[BEEF-vdW] ordered VI0.25Br1.75 (P3m1, trigonal) (remark: not the ground state): V/N = 29.2 A^3/atom
[DFT (r2SCAN)] Li2ZnScInSe4S (Cm, monoclinic): hole effective mass (harmonic mean over directions) = 0.759 mₑ, maximum zone-centre phonon frequency ω_max of the modelled cell = 384.8 cm⁻¹, formation energy referenced to the Cm phases of Li2ZnIn2Se4S and Li2ZnSc2Se4S = -7.675 meV/atom
[MACE-MPA-0+D3(BJ) (machine-learned potential)] RhO2F6 (P-1, triclinic), at a pressure of 4 GPa: V/N = 12.0 A^3/atom; vs expt.: RhO2F6 (P-1) at ambient pressure: volume 12.90 Å³/atom (diffraction)
[DFT (LDA)] BaCaAsBr (R-3m, rhombohedral): V/N = 32.0 A^3/atom
[LAK] K2PtSe2 (Immm): computed band gap = 1.32 eV
[DFT (r2SCAN)] GaAl3P3Sb (Cm, monoclinic), uniaxial [010] strain of -1%: ΔE vs. the undeformed cell = 0.876 meV/atom, axial stress under uniaxial loading (tensile positive) = -1.257 GPa
[DFT-PBEsol] Fe3Al2Pb (P-3m1, trigonal): stiffness matrix element C13 = 115.8 GPa, stiffness matrix element C33 = 258.0 GPa, stiffness matrix element C44 = 82.30 GPa, maximum spin magnetic moment on a single atom = 0.586 Bohr magnetons, Poisson's ratio (Voigt–Reuss–Hill average) = 0.293, polycrystalline longitudinal sound velocity = 5.573 km s⁻¹
[HSE06@PBE] ordered Ga0.25Al0.75Sb (Pm, monoclinic): computed band gap = 1.13 eV
[PBE0] InGaAl2P4 (Cm, monoclinic), under biaxial strain of -4.5% in the (001) plane: computed band gap = 2.33 eV
[DFT-PBEsol] ScMg2 (Cmcm, orthorhombic): softest optical mode frequency at q = 0 (negative if unstable) = 130.9 cm⁻¹
[HISS] Ga3AlPN3 (Pm), +1.6% uniaxial strain along [100], other dimensions held: computed minimum direct band gap = 1.266 eV, ΔE vs. the undeformed cell = 3.593 meV/atom, axial stress under uniaxial loading (tensile positive) = 5.562 GPa
[HISS] ZrSnS2Te2 (P3m1, trigonal), uniaxial [11-20] strain of -1.5%: computed band gap = 0.00 eV
[MACE-MPA-0+D3(BJ) (machine-learned potential)] Cd5HgSe4Te2 (P3m1, trigonal), uniaxial [11-20] strain of +3%: V/N = 31.3 A^3/atom
[DFT (r2SCAN)] ZrMo5Ge2 (P-4m2, tetragonal): ρ = 9.459 g/cm³, average distance from each atom to its closest neighbor = 2.558 Å, lattice parameter a = 5.013 Å, unit-cell edge length c = 5.004 Å, mean bond length between the Zr site and its 14 nearest neighbours = 2.921 Å
[r2SCAN+rVV10] HfSnS2Te2 (P3m1, trigonal): average DOS within approximately ±0.2 eV of the Fermi level = 0.198 states/eV per atom
[Stillinger-Weber (force field)] Cd3Hg2Zn2Se7 (R3m, rhombohedral): softest optical mode frequency at q = 0 (negative if unstable) = 23.49 cm⁻¹
[DFT-PBEsol] Tl2SnPbSe3 (Cm, monoclinic): computed band gap = 0.00 eV
[HSE06@PBE] cristobalite-like GeSe2 (I-42d): computed minimum direct band gap = 2.521 eV; vs expt.: GeSe2 (P21/c): band gap 2.5 eV (crystalline)
[DFT-PBEsol] Ba2Ag (I4/mcm, tetragonal): average DOS within approximately ±0.2 eV of the Fermi level = 1.221 states/eV per atom, Voigt–Reuss–Hill shear modulus = 7.12 GPa, Young's modulus E in the Hill approximation = 18.80 GPa, stiffness matrix element C11 = 33.87 GPa, stiffness matrix element C12 = 13.18 GPa, stiffness matrix element C13 = 9.62 GPa
[DFT (r2SCAN)] LaPdAs (P6_3/mmc, hexagonal): formation enthalpy = -1.41 eV per atom
[DFT (r2SCAN)] TiVGe (I4/mmm), +1% uniaxial strain along [100], other dimensions held: softest optical mode frequency at q = 0 (negative if unstable) = 132.2 cm⁻¹
[DFT-PBEsol] IrPd5As (P4/mmm, tetragonal): polycrystalline shear wave velocity = 2.125 km s⁻¹, Debye temperature (elastic) = 287.9 K
[DFT-PBEsol] MgCdAg2Sc2Te6 (P1, triclinic): average distance d_avg from Cd to the 4 nearest atoms = 2.818 Å
[DFT (r2SCAN)] NaNbS2 (P-6m2, hexagonal): ρ = 4.173 g/cm³, average distance from each atom to its closest neighbor = 2.583 Å, lattice parameter a = 3.405 Å, unit-cell edge length c = 7.133 Å, mean bond length between the Na site and its 14 nearest neighbours = 3.174 Å